Simulation summary

C14 TiFe2, ε_biax = -1.5% in the (0001) plane by SevenNet-l3i5 (machine-learned potential) → average volume per atom 12 A^3/atom; vs measured: unstrained TiFe2 (P63/mmc): volume = 13.00 Å³/atom (diffraction)
ordered BaZr0.5Ti0.5O3 (P4/mmm) by MACE-MPA-0 (machine-learned potential) → average volume per atom 14 A^3/atom
MnMo3P4 (P-6m2) by GGA-PBEsol → average volume per atom 13 A^3/atom
ordered Sn0.25Ge0.75 (P-4m2), ε_biax = +1% in the (110) plane by GFN1-xTB (tight binding) → average volume per atom 26 A^3/atom